First-principles data

| formula | symmetry | case | theory | remark | result | lab value |
|---|---|---|---|---|---|---|
| PaTcGe | Pnma | - | r²SCAN | - | rms electron velocity at the Fermi level 2.59 10⁵ m/s | - |
| AlGe2Te | P-3m1 | - | r²SCAN+rVV10 | - | rigidity modulus 25 GPa; modulus of elasticity 60 GPa | - |
| As2Te5 | Fdd2 | - | r²SCAN+rVV10 | - | cell volume per atom 36 Å³/atom | - |
| Ag2CdGeTe4 | Pc | - | Boltzmann equation in r²SCAN | - | off-diagonal fraction κOD/κL at 300 K (BTE, r2SCAN) 11.50 %; κph anisotropy ratio (max/min, 300 K, r2SCAN-BTE) 1.20; lowest directional κL at 300 K (r2SCAN, phonon BTE) 0.78 W m⁻¹ K⁻¹; average phonon broadening relative to mode frequency at 300 K from the BTE with the r2SCAN functional 5.35 %; average lattice thermal conductivity at 300 K from the Boltzmann transport equation with r2SCAN 0.86 W m⁻¹ K⁻¹ | - |
| Ta9Nb4O10 | P4/mmm | - | Meep, on r²SCAN | - | image contrast of the mask's dense lines 95.1 %; mask-induced best-focus difference between two pitches 7.2 nm | - |
| HgZn2Sb3 | Pbca | - | r²SCAN | - | magnetization M 0.0 μ_B/atom | - |
| Sb3O3(BO3) | P6_3/m | - | HSE | without LO-TO splitting | highest phonon wavenumber at q = 0 (without LO–TO splitting) 1321 cm^-1 | - |
| KVO3 | Pbcm | - | HSE | - | calculated band gap 4.6 eV | band gap = 3.1 eV (powder, 295 K, diffuse reflectance) |
| Sn3Si4As3P4 | P-6 | - | rev-vdW-DF2 | - | theoretical density 3.83 g cm⁻³; energy above the lowest-energy combination of other phases 47 meV/atom | - |
| Ra7BaPd2Te2 | P3m1 | element: Pd | r²SCAN, with a core hole | - | mean Pd 3d5/2 core-level binding energy from core-hole calculations 336.27 eV | - |
| BiNbO2(SeO3)2 | Aem2 | - | a fit to the RPA's screening (on r²SCAN's bands) | - | reciprocal screening length 1.35 Å⁻¹ | - |
| HgZnSi2As4 | I-4 | temperature: 300, grain: 50 | Boltzmann equation in PET-MAD, on a structure that the potential relaxed and DFT didn't | - | coherence fraction κC/κL at 300 K (MLIP, BTE) 1.09 %; 4ph share of the total scattering rate of heat-carrying phonons at 300 K (phonon BTE with an ML potential) 13.0 %; phonon mean-free-path at a normalised accumulated thermal conductivity of 0.5 at 300 K (Peierls–Boltzmann equation, ML interatomic potential) 135.6 nm; κ_lat (a axis, 300 K, MLIP-BTE) 7.31 W m⁻¹ K⁻¹; b-axis lattice thermal conductivity at 300 K (machine-learned interatomic potential, phonon BTE) 7.31 W m⁻¹ K⁻¹; lattice thermal conductivity along [001] at 300 K obtained by solving the BTE with MLIP force constants 6.01 W m⁻¹ K⁻¹ | - |